First-principles data

1. Ca2MgIn2 (space group C2/m): r²SCAN elastic constant C46 1.1 GPa
2. CsMgAs (space group P4/nmm): HSE calculated lowest direct bandgap 1.87 eV, calculated band-gap energy (incl. SOC) 1.70 eV
3. orthorhombic lanthanum lutetium oxide: HSE calculated bandgap 6.36 eV [experiment: optical gap 5.6 eV (perovskite)]
4. C14H12CdO8S (space group P2/c): r2SCAN+rVV10 electron effective mass 6.00 m0
5. CaCo4Zn8 (space group I4/mmm): r²SCAN unsigned quadrupole coupling constant (QCC) of Co 22.2 MHz, highest pure quadrupole resonance frequency of cobalt 4.25 MHz
6. CaGaAl (space group C2/m): r²SCAN average volume per atom 21.6 Å3/atom
7. Mo5Mn (space group Cmmm): r²SCAN wavelength of the dip in R(λ) 440 nm, reflectivity at the dip 56 %
8. Ba2PrRuO6 (space group Fm-3m): r²SCAN (remark: 4f levels left out; 4f moments left out) pressure derivative of the band gap -9.3 meV/GPa, calculated band gap volume deformation potential 1.30 eV, calculated volume deformation potential of the minimum direct band gap 1.13 eV, fractional change in magnetic moment per fractional change in volume 0.15, bulk modulus of elasticity 140 GPa
9. Pd2AlSn (space group P4/mmm): r²SCAN width of the hyperbolic frequency range 0.00 eV, ⟨ε2^inter⟩ (800–2500 nm) 31
10. Sr2H3F (space group Pmc21): r²SCAN mean Bader basin volume V_Bader of Sr 18.0 Å³, mean Bader basin volume V_Bader of H 11.9 Å³, mean Bader basin volume V_Bader of F 15.2 Å³
11. BaLa4Ti4O15 (space group P3c1): r2SCAN with spin–orbit coupling r2SCAN-calculated gap including spin-orbit effects 3.39 eV [experiment: BaLa4Ti4O15 (P-3c1): band gap 3.85 eV (powder, diffuse reflectance onset)]
12. Ir2S2BrCl (space group Pmm2): r2SCAN+rVV10 shifted to the HSE06 gap static index of refraction (electronic only) 3.47, clamped-ion dielectric permittivity ε(∞) 12.1, refractive index at 589 nm 4.27, zero-frequency electronic birefringence Δn(0) 2.108, birefringence (λ = 589 nm) 3.756, threshold energy for direct absorption of 1 per micrometer 1.17 eV